KLiTa2O6 [R32] by GGA-PBEsol -> enthalpy of formation -2.71 eV atom⁻¹
antifluorite K2O by GGA-PBEsol -> volume per atom 21.3 A^3/atom [experiment: volume 22.22 Å³/atom (diffraction)]